GGA-PBEsol predicts that ScInPbI$_{6}$ (scandium indium lead iodide) (space group P312) has a Debye temperature from elastic constants of 94.68 K.
HSE06+D3(BJ) gives As2Se3 (space group C2/m) (-0.5% uniaxial strain along [010]) a frequency of the lowest Γ-point optical mode (negative values denote imaginary frequencies) of 53.30 cm⁻¹.
GGA-PBEsol predicts that antiperovskite Co$_{4}$N (+1.6% biaxial strain in the (001) plane) has a N(E) within ~0.2 eV of E$_{F}$ of 1.330 states/eV per atom, a spin polarisation near the Fermi level of -79.49 %, a largest local spin magnetic moment μ$_{spin}$ of 1.939 Bohr magnetons, a strain energy E$_{s}$ of 7.636 meV atom⁻¹ and a ⟨σ$_{∥}$⟩ (tension positive) of 7.514 GPa. Experimentally, Co4N (Pm-3m) has an ordered moment of 1.75 μB (film, for Co, 17 K, polarised neutron reflectivity at 0.5 T).
GGA-PBEsol predicts that Ca3Cd2 (space group P-3m1) has a frequency of the lowest Γ-point optical mode (negative values denote imaginary frequencies) of 73.25 cm⁻¹.
r2SCAN+rVV10 predicts that Au2RuBr6 (space group R-3) (on the lattice of Ag2RuBr6) has a N(E) within ~0.2 eV of E$_{F}$ of 0.708 states/eV per atom, a spin polarisation near the Fermi level of -59.36 % and a largest local spin magnetic moment μ$_{spin}$ of 0.707 Bohr magnetons.
r2SCAN meta-GGA predicts that ordered SnS$_{0.25}$Te$_{0.75}$ (space group R$\bar{3}$m) (-1% uniaxial strain along [11-20]) has a theoretical band-gap energy of 0.0 eV.
rMS-RPBEl predicts that AlB$_{5}$P$_{5}$As (space group Pm) has an E$_{form}$ of -0.2 eV atom⁻¹.
SCAN predicts that the Ta-Ag-Ga compound TaAg$_{2}$Ga$_{3}$ (space group P4mm) (on the lattice of TaAg2Al3) (remark: doubtful) has a N(E) within ~0.2 eV of E$_{F}$ of 0.416 states/eV per atom.
GGA-PBEsol predicts that the Ag-In compound Ag$_{2}$In (space group Pmmn) has a ρ of 9.912 g/cm^3, a mean distance to the closest neighbouring atom of 2.819 Å, a cell parameter a of 2.971 Å, a unit cell dimension b of 4.680 Å, a cell length c of 7.967 Å and an average first-shell bond length around the Ag site of 3.000 Å.
PET-OMAD-S+D3(BJ) (machine-learned potential) gives LN-type ZnTiO$_{3}$ an average volume per atom of 10 Å³/atom.
HSE06 hybrid DFT gives In$_{3}$GaP$_{3}$As (space group Cm) (+2.4% biaxial strain in the (001) plane, other dimensions held) a theoretical smallest valence-to-conduction band gap at the same k-point of 0.817 eV, a strain energy E$_{s}$ of 13.85 meV atom⁻¹ and a ⟨σ$_{∥}$⟩ (tension positive) of 3.520 GPa.
r2SCAN+SOC predicts that BaMgAl (space group I4/mmm) (+2% uniaxial strain along [110]) has a N(E) within ~0.2 eV of E$_{F}$ of 0.655 states/eV per atom, a strain energy E$_{s}$ of 1.927 meV atom⁻¹ and a longitudinal stress in uniaxial tension (+) or compression (−) of 0.916 GPa.
DFT-LDA predicts that WPd6Zn (space group P4/mmm) has a N(E) within ~0.2 eV of E$_{F}$ of 0.383 states/eV per atom.
r2SCAN meta-GGA gives Be$_{3}$Cd$_{3}$SeTe$_{5}$ (space group P3m1) a harmonic mean of the directional hole effective masses of 0.362 m0.
DFT-LDA gives the W-Ru-Co-Cu compound WRuCoCu (space group Pmmm) (remark: doubtful: it includes the strain energy of another functional's geometry) an E$_{form}$ of 0.1 eV atom⁻¹.
rev-vdW-DF2 gives the Mg-Zr-Ag compound Mg$_{2}$Zr$_{2}$Ag (space group I4/mmm) a N(E) within ~0.2 eV of E$_{F}$ of 0.628 states/eV per atom.
PET-OMAD-S (machine-learned potential) gives SrZn3S4 (space group P4/mmm) a frequency of the lowest Γ-point optical mode (negative values denote imaginary frequencies) of -157.0 cm⁻¹.
r2SCAN meta-GGA gives AlN (aluminum nitride) a cell parameter a of 3.105 Å, a cell length c of 4.975 Å, a ρ of 3.277 g/cm^3, a mean distance to the closest neighbouring atom of 1.887 Å and a shortest Al–X distance (X any atom) of 1.887 Å. When AlN (P63mc) is measured, a = 3.112, c = 4.981 Å (wurtzite) and the density is 3.25 g/cm³ (wurtzite, 300 K).
MN15 gives YMoN$_{3}$ (yttrium molybdenum nitride) (space group Ama2) (-0.75% biaxial strain in the (010) plane) a theoretical smallest valence-to-conduction band gap at the same k-point of 4.143 eV.
RPA@r2SCAN predicts that SrZn$_{2}$O$_{3}$ (strontium zinc oxide) (space group Immm) has an E$_{form}$ of -2.1 eV atom⁻¹.
r2SCAN meta-GGA gives MoPdNi2Ge2 (space group P4mm) a N(E) within ~0.2 eV of E$_{F}$ of 0.810 states/eV per atom.
HSE06 hybrid DFT predicts that Mg$_{3}$ZnO (magnesium zinc oxide) (space group Pm$\bar{3}$m) has a N(E) within ~0.2 eV of E$_{F}$ of 0.182 states/eV per atom, a C11 of 64.31 GPa, a C12 of 76.69 GPa and a C44 of 69.39 GPa.
GGA-PBEsol gives the Cr-Ir compound CrIr$_{5}$ (space group Cmmm) an average volume per atom of 14 Å³/atom.
GGA-PBEsol predicts that CdSnPAs (space group I2$_{1}$2$_{1}$2$_{1}$) has a Voigt–Reuss–Hill shear modulus of 26.58 GPa, a VRH Young's modulus of 69.36 GPa, a ν (Hill average) of 0.305, a polycrystalline longitudinal elastic wave velocity v$_{l}$ of 4.230 km s⁻¹, an aggregate shear-wave velocity V$_{S}$ of 2.241 km s⁻¹ and a Debye temperature from elastic constants of 250.3 K.
DFT-LDA predicts that the Mg-Ag-Zn compound MgAgZn$_{2}$ (space group I4/mmm) has an average volume per atom of 15 Å³/atom.
PET-OMAD-S (machine-learned potential) gives K$_{2}$ScTlI$_{6}$ (potassium scandium thallium iodide) (space group R3) a C44 of 6.47 GPa, a ν (Hill average) of 0.354, a polycrystalline longitudinal elastic wave velocity v$_{l}$ of 2.020 km s⁻¹, an aggregate shear-wave velocity V$_{S}$ of 0.960 km s⁻¹ and a Debye temperature from elastic constants of 91.84 K.
r2SCAN+D3(BJ) predicts that C5As4 (space group R3c) (remark: doubtful) has a m$_{e}$* of 3.00 m0.
GGA-PBEsol predicts that the Ba-Sr-In compound Ba$_{2}$SrIn$_{2}$ (space group P$\bar{3}$m1) has an E$_{form}$ of -0.3 eV atom⁻¹.
GGA-PBEsol predicts that LiAgGa$_{2}$S$_{4}$ (lithium silver gallium sulfide) (space group I$\bar{4}$2m) has a m$_{e}$* of 0.23 m0.
r2SCAN meta-GGA gives NaAuAl2Se4 (space group I-4) a ρ of 4.853 g/cm^3, a mean distance to the closest neighbouring atom of 2.475 Å, a cell parameter a of 6.146 Å, a cell length c of 10.69 Å, an average distance from Na to its 4 nearest neighbors of 2.778 Å and an average distance from Au to its 4 nearest neighbors of 2.672 Å.
r2SCAN meta-GGA gives YCuS$_{2}$ (yttrium copper sulfide) (space group P2/m) a harmonic mean of the directional hole effective masses of 0.564 m0.
HSE06 hybrid DFT gives ordered Mg$_{0.5}$Hg$_{0.5}$Te (space group R3m) a theoretical band-gap energy of 1.0 eV.